DFT results

| compound | space group | system | theory | remark | result | experiment |
|---|---|---|---|---|---|---|
| Pb₄CdTe₅ | I4/mmm | - | optB88-vdW | doubtful: the gap is so narrow that the bands may be inverted | electron band mass 0.15 m₀ | - |
| Sn₂GeSe₃ | Cm | - | r²SCAN | - | computed energy band gap 0.29 eV | - |
| ordered SnS₀.₆Te₀.₄ | C2/m | - | AK13 | doubtful | hole effective mass (harmonic mean over directions) 0.105 m₀ | - |
| WRh2Al | P4/mmm | - | GGA-PBEsol | - | electronic density of states near the Fermi level (within about 0.2 eV) 0.304 states/eV per atom; Fermi velocity averaged over the Fermi surface 6.095 10⁵ m/s; isotropic shear modulus μ (Hill approximation) 148.8 GPa; Young's modulus (Voigt–Reuss–Hill average) 375.4 GPa; elastic stiffness c11 505.9 GPa; elastic stiffness c12 109.8 GPa | - |
| SiSTe | R3̄m | (0001) plane strained biaxially by +1.5% | r²SCAN+D3(BJ) | without LO-TO splitting | top zone-centre optical mode 425 1/cm | - |
| C | Fd-3m | - | AM05+SOC | - | mean atomic volume 5.6 A^3/atom | volume 5.67 Å³/atom (diffraction) |
| Ga₂O₃ | Ia3̄ | pressurized to 4.5 GPa | PET-OMat-S (machine-learned potential) | - | mean atomic volume 10.2 A^3/atom | Ga2O3 (C2/m) at ambient pressure: volume 10.44 Å³/atom (273 K, diffraction) |
| Sr2InRh3O8 | R3m | - | GGA-PBEsol | doubtful | hole effective mass (harmonic mean over directions) 2.840 m₀ | - |
| Ca4SeTe3 | Cmmm | - | LDA | doubtful | electron band mass 0.35 m₀ | - |
| ZrNbCSn | P3̄m1 | - | r²SCAN+D3(BJ)-ATM | - | heat of formation -0.73 eV/atom | - |
| PbMg₂GePAs₃ | P1 | - | TASK | - | hole effective mass (harmonic mean over directions) 0.303 m₀ | - |
| W₂Ca₃N₆ | I4/mmm | - | r²SCAN | - | incompressibility 152 GPa | - |
| TiGaAs | P4/nmm | - | PBEsol+DMFT | - | max. long-lived d moment (PM state) 0.178 Bohr magnetons; highest instantaneous on-site magnetic moment of the d electrons 1.621 Bohr magnetons; ratio of the quasiparticle effective mass to the band mass 1.157 | - |
| SnSb₄Se₇ | P3̄m1 | - | rVV10 | without LO-TO splitting | top zone-centre optical mode 190 1/cm | - |
| VCu₃S₃Se | R3m | -0.75% uniaxial deformation along [112̄0] | HSE | - | computed minimum vertical band gap 2.304 eV; strain energy 0.191 meV atom⁻¹; uniaxial tensile stress (negative in compression) -0.382 GPa | - |
| YRbTe₂ | P3̄m1 | - | SG4 | - | hole effective mass (harmonic mean over directions) 0.311 m₀; isotropic shear modulus μ (Hill approximation) 16.24 GPa; Young's modulus (Voigt–Reuss–Hill average) 41.04 GPa; elastic stiffness c11 49.17 GPa; elastic stiffness c12 19.22 GPa | - |
| SnTlAgCl₃F₃ | P1 | - | SevenNet-l3i5 (machine-learned potential) | - | mean atomic volume 26.1 A^3/atom | - |
| GaHg₂LiTe₄ | I4̄2m | - | r²SCAN | - | electron band mass 0.09 m₀ | - |
| Al₃Rh₂Re | P4/mmm | - | GGA-PBEsol | - | electronic density of states near the Fermi level (within about 0.4 eV) 0.533 states/eV per atom; highest Γ-point phonon frequency of the simulation cell 402.4 1/cm | - |
| ordered Sn₀.₂Ge₀.₈ | R3m | pressurized to 1.5 GPa | r²SCAN | - | ΔV/V_0 -2.265 % | - |
| Cu3Au-type SnNi₃ | - | (001) plane strained biaxially by +3% | GGA-PBEsol | - | lowest Γ-point phonon frequency excluding acoustic modes (imaginary reported as negative) 123.6 1/cm | - |
| ScCdAgSe₃ | Cm | - | PET-OMat-S (machine-learned potential) | - | lowest Γ-point phonon frequency excluding acoustic modes (imaginary reported as negative) 28.59 1/cm | - |
| Mo2WRu3Ni6 | C2/m | -3.6% biaxial strain in the (001) plane | HSE | - | computed energy band gap 0.00 eV | - |
| NaB2NbO6 | R-3 | - | MACE-MPA-0 (machine-learned potential) | - | isotropic shear modulus μ (Hill approximation) 32.57 GPa; Young's modulus (Voigt–Reuss–Hill average) 80.93 GPa; elastic stiffness c11 176.0 GPa; elastic stiffness c12 18.47 GPa; elastic stiffness c13 18.79 GPa; elastic stiffness c33 61.41 GPa | - |